Computed values

When KNaNb₂O₆ (NKN) (R3m) is calculated with r2SCAN meta-GGA, the ion-clamped dielectric constant is 4.82, the lowest optical phonon frequency is -40 cm⁻¹ and the maximum zone-center phonon frequency with LO-TO splitting is 924 cm⁻¹. In experiments on KNaNb2O6 (alloy, Amm2), the electronic permittivity is 4.8 (99% dense, 295 K, oscillator fit to infrared reflectivity and THz spectra). We ran r2SCAN meta-GGA on TaWO₅I (Cm) and found that its ion-clamped dielectric constant is 5.63. When NaNdTi₂O₆ (Pmc2₁) is calculated with r2SCAN meta-GGA, the ion-clamped dielectric constant is 5.43, the lowest optical phonon frequency is 100 cm⁻¹, the maximum zone-center phonon frequency with LO-TO splitting is 881 cm⁻¹ and the Na vibrational wavenumber (in phase with its own images) is 177 cm⁻¹. When Pb₂PaO₄Cl (P4/mmm) is calculated with r2SCAN meta-GGA, the ion-clamped dielectric constant is 5.57, the lowest optical phonon frequency is 45 cm⁻¹ and the maximum zone-center phonon frequency with LO-TO splitting is 582 cm⁻¹. We ran r2SCAN meta-GGA on PdSi5P4 (I-4) and found that its ion-clamped dielectric constant is 15.98. When Cs₂Y₂W₃O₁₃ (C2/c) is calculated with r2SCAN meta-GGA, the ion-clamped dielectric constant is 2.93, the lowest optical phonon frequency at Γ is 8 cm⁻¹ and the maximum zone-center phonon frequency with LO-TO splitting is 975 cm⁻¹. When LiTe₂Cl₃ (C2/m) is calculated with r2SCAN meta-GGA, the ion-clamped dielectric constant is 6.35. When ZnThN₂ (R3̄m) is calculated with r2SCAN meta-GGA, the ion-clamped dielectric constant is 6.14. When TiGeO₄ (Cmmm) is calculated with r2SCAN meta-GGA, the ion-clamped dielectric constant is 5.38, the lowest optical phonon frequency at Γ is 118 cm⁻¹, the maximum zone-center phonon frequency with LO-TO splitting is 826 cm⁻¹ and the mean wavenumber of the polar vibrational modes is 150 cm⁻¹. When KNaTi2O5 (Cm) is calculated with r2SCAN meta-GGA, the ion-clamped dielectric constant is 3.40. We ran r2SCAN meta-GGA on Sb₂S₃ (diantimony trisulfide) (P2₁/m) and found that its ion-clamped dielectric constant is 11.13. Experiment gives Sb2S3 (orthorhombic, Pnma) an electronic permittivity of 7.2 (in the basal plane). We ran r2SCAN meta-GGA on cubic spinel trigermanium tetranitride and found that its ion-clamped dielectric constant is 6.31, its lowest optical phonon frequency at Γ is 155 cm⁻¹ and its maximum zone-center phonon frequency with LO-TO splitting is 853 cm⁻¹. We ran r2SCAN meta-GGA on TaCO₄ (Cmmm) and found that its ion-clamped dielectric constant is 3.41. We ran r2SCAN meta-GGA on K2W2O7 (P21/c) and found that its ion-clamped dielectric constant is 3.80, its lowest optical phonon frequency at Γ is 26 cm⁻¹, its maximum zone-center phonon frequency with LO-TO splitting is 927 cm⁻¹ and its mean wavenumber of the polar vibrational modes is 167 cm⁻¹. We ran r2SCAN meta-GGA on CuNbCl6 (R-3) and found that its ion-clamped dielectric constant is 8.56, its lowest optical phonon frequency is 37 cm⁻¹, its maximum zone-center phonon frequency with LO-TO splitting is 360 cm⁻¹ and its Cu vibrational wavenumber (in phase with its own images) is 76 cm⁻¹. We ran HSE06 hybrid DFT on Li₃BN₂ (lithium boronitride) (P4₂/mnm) and found that its ion-clamped dielectric constant is 3.58, its lowest optical phonon frequency at Γ is 98 cm⁻¹ and its maximum zone-center phonon frequency with LO-TO splitting is 1814 cm⁻¹.